YSc3Ga2N6 (P2/m, no. 10) by vdW-DF3-opt2 => volume per atom 11.4 Å3/atom
TaNb2N3 (P6_3mc, no. 186) by DFT-r2SCAN => volume per atom 13.1 Å3/atom
Lu3AlO (Pm-3m, no. 221) by MACE-MPA-0 (machine-learned potential) => volume per atom 20.3 Å3/atom
SbF3 (Ama2), at 2 GPa by rVV10 (remark: doubtful: it relaxed to a cell whose proportions differ from the given one's by over 8%) => volume per atom 14.5 Å3/atom; vs measured: SbF3 (Ama2) at ambient pressure: volume = 16.76 Å³/atom (diffraction)
ZrMo2S8 (C2/m, no. 12) by r2SCAN+D3(BJ) => volume per atom 22.7 Å3/atom
LiBeZrAu (F-43m) by PET-OMAD-S+D3(BJ) (machine-learned potential) => volume per atom 14.5 Å3/atom
PdNiAuIn (Pmmm, no. 47) by DFT-HSE06 => volume per atom 15.6 Å3/atom
Ba2HfSe4 (I4/mmm, no. 139), +1% (001) biaxial strain by DFT-HSE06 => volume per atom 31.7 Å3/atom
HfLiZn (P-6m2, no. 187) by DFT (LDA) => volume per atom 15.6 Å3/atom
β-MoGe2 (I4/mmm, no. 139), -3.6% strain applied along the [100] axis by rSCAN => volume per atom 14.8 Å3/atom; vs measured: unstrained MoGe2 (Pnma): volume = 15.65 Å³/atom (diffraction)
LaAu2Si2 (I4/mmm) by DFT-HSE06 => volume per atom 20.1 Å3/atom; vs measured: volume = 19.15 Å³/atom (diffraction)
rhombohedral LaGaO3 (R-3c, no. 167), -3% strain applied along the [0001] axis by DFT-r2SCAN => volume per atom 11.6 Å3/atom; vs measured: unstrained LaGaO3 (R-3c): volume = 11.91 Å³/atom (diffraction)
Hg5ZnS5Te (Cm, no. 8) by DFT-HSE06 => volume per atom 29.8 Å3/atom
CuSc2O (R3m, no. 160), -3% (0001) biaxial strain by r2SCAN+rVV10 => volume per atom 13.9 Å3/atom
LaYAl2 (P4/mmm) by DFT-PBEsol => volume per atom 24.5 Å3/atom
SrAu2GaSn (I-4m2, no. 119) by r2SCAN+SOC => volume per atom 23.3 Å3/atom
ordered Cd0.8Zn0.2S0.2Se0.8 (R3m, no. 160) by MACE-MPA-0 (machine-learned potential) => volume per atom 28.1 Å3/atom
V2CuS4 (Imm2), at 5 GPa by DFT-HSE06 => volume per atom 16.8 Å3/atom
ordered Mg0.8Hg0.2Se0.4Te0.6 (Imm2, no. 44) by r2SCAN+rVV10 => volume per atom 30.5 Å3/atom
BeHg3Te2S2 (Cmm2) by r2SCAN+SOC => volume per atom 26.9 Å3/atom
L12 Ni3Pd by DFT-HSE06 => volume per atom 12.8 Å3/atom
ordered In0.5Ga0.5Sb (R3m, no. 160) by DFT-PBEsol => volume per atom 31.6 Å3/atom
ordered Sc0.25In0.25Al0.5N (P2/m, no. 10), under 2 GPa pressure by WC => volume per atom 10.0 Å3/atom
scheelite-type ScVO4 (I4_1/a, no. 88), -0.75% (001) biaxial strain by WC => volume per atom 10.2 Å3/atom; vs measured: unstrained ScVO4 (I41/amd): volume = 11.72 Å³/atom (diffraction)
Rb3BrI2 (P-3m1, no. 164) by DFT-r2SCAN => volume per atom 47.5 Å3/atom
Y5AlN6 (Cmmm, no. 65) by r2SCAN+D3(BJ)-ATM => volume per atom 13.8 Å3/atom
Hf2Si (I4/mcm), +2.4% biaxial strain in the (001) plane by PET-OMAD-S (machine-learned potential) => volume per atom 18.8 Å3/atom
HfPd5 (Cmmm, no. 65) by MACE-MPA-0 (machine-learned potential) => volume per atom 16.1 Å3/atom
NiSn (P6_3/mmc, no. 194), -0.75% strain applied along the [0001] axis by DFT-HSE06 => volume per atom 16.8 Å3/atom; vs measured: unstrained NiSn (P63/mmc): volume = 18.18 Å³/atom (diffraction)
N2SeS2O2 (C2/c), at 1 GPa by PET-OMat-S+D3(BJ) (machine-learned potential) => volume per atom 15.8 Å3/atom
AgNCO (P21/m), +2% biaxial strain in the (001) plane by DFT (LDA) => volume per atom 13.6 Å3/atom; vs measured: unstrained AgNCO (P21/m): volume = 14.89 Å³/atom (diffraction)
VMo3 (P4/mmm, no. 123) by BLYP => volume per atom 15.8 Å3/atom